DFT results

YGG (space group Ia-3d) | GGA-PBE | C33 251 GPa | C44 84.8 GPa | C66 84.8 GPa [experiment: C44 = 95.5 GPa (garnet)]
NiPS3 (space group C2/m), on the r2SCAN+rVV10 structure | CAM-B3LYP | calculated direct gap Eg^dir 5.88 eV [experiment: optical gap = 1.8 eV (roughly, the onset of absorption above weak d–d peaks, between 10 and 400 K, by spectroscopic ellipsometry, on a single crystal)]
T′-phase neodymium copper oxide | HSEsol | ion-clamped dielectric constant 4.83
scheelite calcium wolframate | r²SCAN | shear modulus (isotropic average) 38.4 GPa | E (polycrystalline average) 100 GPa | Poisson's ratio of a randomly oriented polycrystal 0.303 | C11 153 GPa | C12 66.9 GPa | C13 48.3 GPa [experiment: shear modulus = 37.23 GPa (tetragonal, 293 K, Hill average of single-crystal elastic constants), Young's modulus = 96 GPa, Poisson's ratio = 0.31 (tetragonal, 293 K, Hill average of measured adiabatic single-crystal elastic constants), C11 = 150.6 GPa (4.2 K, ultrasound velocities), C12 = 61 GPa (scheelite, single crystal, 298 K), C13 = 41 GPa (scheelite, single crystal, 298 K)]
chromium germanium carbide MAX phase (space group P63/mmc) | r²SCAN | Cr spin magnetic moment ms 1.94 μ_B
wurtzite cadmium monosulfide | PBE+D3 | C33 90.6 GPa | C44 13.6 GPa | C66 14.9 GPa [experiment: C33 = 91.83 GPa (wurtzite, single crystal, 300 K, adiabatic), C44 = 15 GPa (wurtzite, 300 K), C66 = 16 GPa (wurtzite, single crystal, isothermal, static bending and torsion)]
B20 GaPd | r2SCAN+rVV10 | atomic volume 15 Å^3/atom [experiment: volume = 14.68 Å³/atom (295 K, diffraction)]
Li2In2GeSe6 (space group Cc) | RPBE | cell length a 13.222 Å | lattice parameter b 7.798 Å | c lattice constant 13.132 Å | unit-cell angle β 109.42 ° [experiment: a = 12.723, b = 7.453, c = 12.67 Å (single crystal, 296 K, single-crystal diffraction, on the paper's own axes)]